{"compound": "CrCaO3", "space_group": "Pm-3m", "method": "r2SCAN+rVV10", "remark": "not the ground state", "DOS near EF (about ±0.2 eV) [states/eV per atom]": 0.726, "spin polarization P close to the Fermi level [%]": 100, "highest spin magnetic moment among all atomic sites [μ_B]": 1.743, "observed": "CrCaO3 (perovskite, Pnma): ordered moment 1.2 μB (for Cr, quoted experimental value)"}
{"compound": "Ru4Nb4CN3", "space_group": "P-1", "method": "r²SCAN", "crystal density [g/cc]": 9.539, "nearest-neighbor distance averaged over all atoms [Å]": 2.085, "a-axis length [Å]": 6.078, "unit-cell edge length b [Å]": 6.078, "lattice constant c [Å]": 8.387}
{"compound": "MnLaGe", "space_group": "Pmmn", "system": "two-up, two-down spin sequence", "method": "LDA", "net spin moment [μB per atom]": 0.00}
{"compound": "AlLiSe2", "space_group": "Pmm2", "method": "HSE06", "median photon energy of the optical transitions [eV]": 7.477, "energy difference ΔE with respect to the I-42d ordered configuration [meV per atom]": 22.31}
{"compound": "Pt12Mn3Sc", "space_group": "P4/mmm", "method": "MACE-MPA-0 (machine-learned potential)", "shear modulus (VRH average) [GPa]": 87.58, "E_Hill [GPa]": 232.4, "c11 [GPa]": 304.4, "c12 [GPa]": 180.1, "c13 [GPa]": 182.3, "c33 [GPa]": 312.1}
{"compound": "C8H8Br4", "space_group": "P2_1/c", "system": "under an applied pressure of 1.5 GPa", "method": "rVV10", "cell volume per atom [Å³ per atom]": 12.0, "observed": "C8H8Br4 (P21/c) at ambient pressure: volume 13.40 Å³/atom (173 K, diffraction)"}
{"compound": "Al3RuW2", "space_group": "R-3m", "method": "SevenNet-0 (machine-learned potential)", "cell volume per atom [Å³ per atom]": 14.7}
{"compound": "BiSbTe", "space_group": "Pnma", "system": "using the BiAsTe cell parameters", "method": "r²SCAN", "nearest-neighbor distance averaged over all atoms [Å]": 2.944, "average distance from the Sb site to its 3 nearest neighbors [Å]": 2.893}